| Formula | Space group | System | Functional | Remark | Result | expt. |
|---|---|---|---|---|---|---|
| trigonal AgCs5Se3 | P31m, #157 | point defect Vac_Se×, 27-atom cell, from the pure elements | PBE | - | formation energy E_f 2.49 eV | - |
| hexagonal WO3 | P6/mmm, #191 | - | PBE | doubtful: it includes the strain energy of another functional's geometry | formation energy per atom -2.13 eV/atom | WO3 (P21/c): formation enthalpy = -201.45 kcal/mol (298 K, yellow form) |
| rhombohedral ordered Cd0.6Hg0.4S0.6Se0.4 | R3m, #160 | point defect Hg_Se× (next to 4 Hg), 40-atom cell, from the pure elements | rev-vdW-DF2 | doubtful: it includes the strain energy of another functional's geometry | formation energy E_f 1.68 eV | - |
| corundum-type In2O3 | R-3c, #167 | (0001) surface plane, 9.7 Å film | r²SCAN | - | ionization energy 6.55 eV | In2O3 (Ia-3): ionisation energy = 8.15 eV |
| trigonal Zn3SSeTe | P3m1, #156 | - | PBEsol | - | frequency of the lowest Γ-point optical mode (negative values denote imaginary frequencies) 42.04 1/cm | - |
| Si2GeC | P-4m2 | - | PBE | - | density of states within about 0.4 eV of the Fermi energy 0.213 states/eV per atom | - |
| monoclinic ordered Hf0.8Zr0.2N | C2/m, #12 | point defect C_N (site 3 of 3), 1 in 15 | PBEsol | - | density of states within about 0.4 eV of the Fermi energy 0.292 states/eV per atom | - |
| monoclinic Al9Ir2 | P2_1/c, #14 | (001) surface plane, 4.4 Å film | RPBE | - | work function 4.30 eV | - |
| SnGeO4 | P21/c | In substituting for Sn, 25% In | RPBE | doubtful | total spin moment ms of the cell 0.118 Bohr magnetons; maximum local spin moment 0.024 Bohr magnetons | - |
| trigonal PtCs2C2 | P-3m1, #164 | point defect Vac_Cs×, 30-atom cell, from the pure elements | PET-OMat-S (machine-learned potential) | - | formation energy E_f 0.93 eV | - |
| ZrSi2-type HfGe2 | - | - | MACE-MPA-0 (machine-learned potential) | - | formation energy per atom -0.50 eV/atom | - |
| WSSe | - | neutral W vacancy in a sheet, 36-atom cell, from the pure elements | LDA | doubtful: it includes the strain energy of another functional's geometry | formation energy E_f 6.12 eV | - |
| trigonal ordered W0.75Mo0.25S1.75Se0.25 | P3m1, #156 | point defect Vac_Mo×, 48-atom cell | r²SCAN+D3(BJ)-ATM | doubtful: the moment doesn't fit the electron count, so bands are partly filled on this k-mesh | total spin moment ms of the cell 2.861 Bohr magnetons; maximum local spin moment 0.233 Bohr magnetons | - |
| trigonal ordered Hg0.5Zn0.5S | P3m1, #156 | point defect In_Hg (site 2 of 3), 1 in 9 | LDA | doubtful | total spin moment ms of the cell 0.001 Bohr magnetons; maximum local spin moment 0.000 Bohr magnetons | - |
| rhombohedral ZnMnTe2 | R3m, #160 | point defect Te_Mn×, 28-atom cell | HSEsol | not the ground state; doubtful: the step to a band edge, which was taken from another method's bands, may not hold here | computed widest DOS gap near the Fermi level EF 0.834 eV; computed HOMO-LUMO energy gap ΔEHL 0.186 eV | undoped ZnMnTe2 (alloy, F-43m): optical gap = 2.0 eV (UV-vis-NIR absorption edge) |
| RuNiAl6 | P-6m2 | - | LAK | - | density of states within about 0.4 eV of the Fermi energy 0.276 states/eV per atom | - |